Computed values

With r²SCAN, we obtain for In6TeO12 (R-3, no. 148) (at 300 K) a lattice thermal conductivity (a) of 4.6 W/(m K), a lattice thermal conductivity (b) of 4.6 W/(m K) and a lattice thermal conductivity (c) of 6.2 W/(m K).
Calculations on Ba2SnSe3F2 (Pnma) with r2SCAN+rVV10 yield a mean phonon frequency (Ba) of 97 cm-1, a mean phonon frequency (Sn) of 146 cm-1, a mean phonon frequency (Se) of 131 cm-1 and a mean phonon frequency (F) of 215 cm-1.
With r²SCAN, we obtain for wurtzite AlN (remark: signs depend on the cell's orientation) a piezoelectric strain coefficient (d15) of -2.5 pC/N, a piezoelectric strain coefficient (d31) of -2.1 pC/N and a piezoelectric strain coefficient (d33) of 5.0 pC/N. Experiment gives it a piezoelectric coefficient d15 of 4 pC/N (wurtzite, single crystal, 298 K), a piezoelectric coefficient d31 of -2 pC/N (hexagonal) and a piezoelectric coefficient d33 of 5 pC/N (typical value).
With r²SCAN, we obtain for Pt2BaP3 (P2_1/c, no. 14) an electronic permittivity of 16.7, an ionic permittivity of 12.2, a refractive index of 4.08, a birefringence of 0.861, a reflectance below the gap of 0.368 and an electronic polarisability of 27.2 Å³ per formula unit.
With r²SCAN, we obtain for NaAlO2 (P41212) (at 300 K) a frequency below which heat is carried in 100 nm grains (50%) of 90 cm-1 and a frequency below which heat is carried in 100 nm grains (90%) of 405 cm-1.
With r2SCAN + SOC, we obtain for holes in BaTeF6 (Fdd2) (remark: The holes are so heavy that they may hop rather than move in bands, which the calculation assumes) a highest power factor over relaxation time (300 K) of 5.7 ×10¹⁰ W/(m K² s), a highest power factor over relaxation time (600 K) of 5.3 ×10¹⁰ W/(m K² s) and a highest power factor over relaxation time (900 K) of 4.8 ×10¹⁰ W/(m K² s).
With r²SCAN, we obtain for TlPdLa (P-62m, no. 189) a plasma energy of 3.3 eV, a root mean square Fermi speed of 0.35 ×10⁶ m/s, a coupling weighted logarithmic mean phonon energy of 8.4 meV, a coupling weighted root mean square phonon energy of 9.9 meV, a lambda times mean square phonon energy of 63 meV² and a phonon energy below which half of lambda lies of 9.0 meV.
Calculations on SnGaON (Pca2_1, no. 29) (at 300 K) with r2SCAN+rVV10 yield a median speed (heat carriers along the best direction) of 2.5 km/s and a median lifetime (heat carriers along the best direction) of 84 ps.
With r²SCAN, we obtain for CaV2O6 (C2/m) a vibrational free energy (50 K) of 74 meV/atom, a vibrational free energy (100 K) of 73 meV/atom, a vibrational free energy (200 K) of 63 meV/atom, a vibrational free energy (298 K) of 46 meV/atom, a vibrational free energy (600 K) of -39 meV/atom and a vibrational free energy (1000 K) of -206 meV/atom.
With r²SCAN, we obtain for Ti(CO3)2 (P21/c) a vibrational free energy (50 K) of 111 meV/atom, a vibrational free energy (100 K) of 110 meV/atom, a vibrational free energy (200 K) of 102 meV/atom, a vibrational free energy (298 K) of 89 meV/atom, a vibrational free energy (600 K) of 19 meV/atom and a vibrational free energy (1000 K) of -121 meV/atom.
With r²SCAN, we obtain for AgIn(SO4)2 (R-3) (remark: has imaginary modes; without LO-TO splitting) a highest zone-center phonon of 1263 cm⁻¹.
Calculations on electrons in γ-TeO2 (P2_12_12_1, no. 19) with HSE06 + SOC yield a Seebeck coefficient at 600 K (doping 1e+18 per cm³) of -622 μV/K, a Seebeck coefficient at 600 K (doping 1e+19 per cm³) of -424 μV/K, a Seebeck coefficient at 600 K (doping 1e+20 per cm³) of -236 μV/K and a Seebeck coefficient at 600 K (doping 1e+21 per cm³) of -88 μV/K.
With r2SCAN + SOC, we obtain for electrons in TiAl2CaO6 (C2/c, no. 15) (remark: The electrons are so heavy that they may hop rather than move in bands, which the calculation assumes) a Seebeck coefficient at 600 K (doping 1e+18 per cm³) of -826 μV/K, a Seebeck coefficient at 600 K (doping 1e+19 per cm³) of -627 μV/K, a Seebeck coefficient at 600 K (doping 1e+20 per cm³) of -429 μV/K and a Seebeck coefficient at 600 K (doping 1e+21 per cm³) of -228 μV/K.
Calculations on Ga5AgS8 (P-42m, no. 111) (at 600 K) with r²SCAN yield a frequency below which heat is carried in 100 nm grains (50%) of 77 cm-1 and a frequency below which heat is carried in 100 nm grains (90%) of 130 cm-1.
With r²SCAN, we obtain for V2ZrO7 (Pa-3, no. 205) a highest mode slope of 9.4 cm-1/GPa, a highest mode Gruneisen parameter of 0.69 and a bulk modulus of 77 GPa. Experiment gives it a bulk modulus of 17 GPa (high-pressure synchrotron X-ray powder diffraction).
With r2SCAN+rVV10, we obtain for CuTeSeCl (P2_1/c, no. 14) (at 300 K) a lattice thermal conductivity within one 100 nm grain (a) of 1.2 W/(m K), a lattice thermal conductivity within one 100 nm grain (b) of 1.1 W/(m K) and a lattice thermal conductivity within one 100 nm grain (c) of 0.67 W/(m K).
Calculations on Li2BF5 (I4_1/amd, no. 141) with r²SCAN yield an energy above hull of 29 meV/atom, a cohesive energy of 4.86 eV/atom and a density of 2.51 g/cm³.
With r2SCAN+rVV10, we obtain for Ac2NI2Cl (Ibam) (at 300 K) a frequency below which heat is carried in 100 nm grains (50%) of 53 cm-1 and a frequency below which heat is carried in 100 nm grains (90%) of 353 cm-1.
With r²SCAN, we obtain for ZnCaSrP2 (Cmc2_1, no. 36) a vibrational free energy (50 K) of 34 meV/atom, a vibrational free energy (100 K) of 30 meV/atom, a vibrational free energy (200 K) of 13 meV/atom, a vibrational free energy (298 K) of -15 meV/atom, a vibrational free energy (600 K) of -142 meV/atom and a vibrational free energy (1000 K) of -371 meV/atom.
Calculations on IrGe (Pnma, no. 62) (at 600 K) with r²SCAN (remark: metallic, and in good metals electrons carry most of the heat; by r2SCAN, their part is 21 W/(m K) at 300 K; the lattice part leaves out scattering by electrons, so may be too high) yield a lattice thermal conductivity of 2.1 W/(m K), an isotopically pure lattice thermal conductivity of 2.1 W/(m K), a lattice thermal conductivity in 100 nm grains of 1.6 W/(m K), a lattice thermal diffusivity of 0.80 mm²/s, an isochoric heat capacity of 2.62 MJ/(m³ K) and a heat capacity weighted anharmonic linewidth percent of frequency of 5.5.
Calculations on PdRb3F5 (P4/mbm, no. 127) with r²SCAN (remark: has imaginary modes) yield an electronic permittivity of 2.30, a refractive index of 1.52, a birefringence of 0.025, a reflectance below the gap of 0.042, an electronic polarisability of 12.7 Å³ per formula unit and a highest polar longitudinal frequency of 572 cm-1.
Calculations on holes in PrAsS (Pnma) with r2SCAN + SOC (remark: The undoped crystal's own electrons and holes change the coefficient by 10 μV/K or more up to 10¹⁸ per cm³ at 300 K, up to 10¹⁹ at 600 K and up to 10²⁰ at 900 K, and the second set's often at heavier doping and lower temperature too. Those values, of which some even have their sign reversed, hang on the gap, and on giving electrons and holes the same relaxation time. r2SCAN usually makes a gap too narrow. In the DFT code and without spin-orbit coupling, HSE06 gives these bands a gap of 0.05 eV) yield a highest power factor over relaxation time (with a coefficient of at least 100 microvolt per K, 300 K) of 9.5 ×10¹⁰ W/(m K² s) and a highest power factor over relaxation time (with a coefficient of at least 100 microvolt per K, 600 K) of 11 ×10¹⁰ W/(m K² s).
With r2SCAN + SOC, we obtain for Ca4GeSi (R-3m, no. 166) (remark: The undoped crystal's own electrons and holes change the coefficient by 10 μV/K or more up to 10¹⁹ per cm³ at 600 K and up to 10²⁰ at 900 K, and the second set's often at heavier doping and lower temperature too. Those values, of which some even have their sign reversed, hang on the gap, and on giving electrons and holes the same relaxation time. r2SCAN usually makes a gap too narrow. HSE06 gives these bands a gap of 0.99 eV) a undoped Seebeck coefficient (a, 600 K) of -491 μV/K, a undoped Seebeck coefficient (a, 900 K) of -347 μV/K, a undoped Seebeck coefficient (c, 600 K) of -518 μV/K and a undoped Seebeck coefficient (c, 900 K) of -359 μV/K.
Calculations on the P 2p core level of hexagonal MoP (reference: CoP, in space group 62) with r²SCAN yield a binding energy from the Fermi level of 128.98 eV, a binding energy shift of -0.52 eV, an initial state part of the shift of -0.74 eV and a screening part of the shift of 0.22 eV.